Calculated properties

We ran HSE06 on Cu2HgIn2Se4S (No. 8) and found that its volume is 25.0 Å³/atom.
In experiments on unstrained LiPd (Pm-3m), the volume is 13.19 Å³/atom (diffraction). When CsCl-type LiPd (No. 221) (+2% biaxial strain in the (111) plane) is calculated with TPSS, the volume is 13.3 Å³/atom.
We ran PBEsol on ordered MgS0.5Se0.5 (No. 141) (at 2 GPa) and found that its volume is 18.3 Å³/atom.
We ran PBEsol on Ni5GaAs (P4/mmm) and found that its volume is 11.8 Å³/atom.
When ZrNb2CN2 (No. 139) is calculated with MACE-MPA-0 (machine-learned potential), the volume is 11.7 Å³/atom.
When ordered Hg0.25Zn0.75S0.75Te0.25 (No. 156) is calculated with PET-MAD-S 1.6 (machine-learned potential), the volume is 23.3 Å³/atom.
When Pt2AuAl (P4/mmm) is calculated with r2SCAN+rVV10, the volume is 15.1 Å³/atom.
Experimentally, Rb2ZrCl6 (Fm-3m) has a volume of 29.29 Å³/atom (diffraction). When Rb2ZrCl6 (R-3) is calculated with BLYP, the volume is 33.9 Å³/atom.
Measurements on MoBr3 (Pmmn) find a volume of 28.70 Å³/atom (298 K, diffraction). We ran rVV10 on MoBr3 (No. 12) and found that its volume is 27.1 Å³/atom.
In the lab, NaRhO2 (R-3m) shows a volume of 10.75 Å³/atom (diffraction). When NaRhO2 (R3m) is calculated with MACE-MPA-0 (machine-learned potential), the volume is 11.7 Å³/atom.
When Pb4CdTe5 (I4/m) is calculated with GFN1-xTB (tight binding), the volume is 30.0 Å³/atom.
When TaIr2In (No. 225) is calculated with r2SCAN, the volume is 16.6 Å³/atom.
When AgInSb (No. 46) is calculated with HSE06, the volume is 23.7 Å³/atom.
We ran HSE06+D3(BJ) on YZnPS (R-3m) and found that its volume is 20.8 Å³/atom.
When ordered Ge0.5Si3.5C (No. 160) is calculated with r2SCAN, the volume is 16.4 Å³/atom.
We ran r2SCAN+SOC on Sc4S (No. 166) and found that its volume is 22.8 Å³/atom.
When VGa (No. 63) is calculated with r2SCAN, the volume is 13.9 Å³/atom.
We ran optB88-vdW on ScNbMoGa (No. 99) (+0.5% biaxial strain in the (110) plane) and found that its volume is 17.7 Å³/atom.
We ran LDA on CuAgGa2Br8 (No. 5) (at 1.5 GPa) and found that its volume is 26.0 Å³/atom.
When LiAlPb2O6 (No. 146) is calculated with SevenNet-l3i5 (machine-learned potential), the volume is 11.9 Å³/atom.
We ran AM05 on MnGaAl (No. 131) and found that its volume is 15.4 Å³/atom.
We ran PBEsol on CaPdAu6 (No. 139) and found that its volume is 17.4 Å³/atom.
When ordered CsSr0.5Ca0.5I3 (No. 225) is calculated with r2SCAN, the volume is 50.1 Å³/atom.
When Nb3ZrTi2N6 (No. 123) is calculated with r2SCAN, the volume is 10.6 Å³/atom.
We ran LDA on MoS3 (Imma) and found that its volume is 18.1 Å³/atom.
When Lu2CS (No. 194) is calculated with HSE06, the volume is 17.7 Å³/atom.
When Sc2Ti3Ir (No. 166) is calculated with SCAN+rVV10, the volume is 18.4 Å³/atom.
When Ti2CuAg3 (No. 187) (-1.5% biaxial strain in the (11-20) plane) is calculated with EAM (force field), the volume is 16.7 Å³/atom.
We ran r2SCAN on In6AlAs6Sb (No. 160) and found that its volume is 28.6 Å³/atom.
When MgCdZnO3 (P3m1) (at 5 GPa) is calculated with WC, the volume is 12.7 Å³/atom.
We ran PBEsol on ordered Hg0.125Zn0.875S0.75Te0.25 (No. 156) (+3% biaxial strain in the (0001) plane) and found that its volume is 22.9 Å³/atom.
We ran PBEsol on Na2BiOF5 (No. 107) and found that its volume is 17.3 Å³/atom.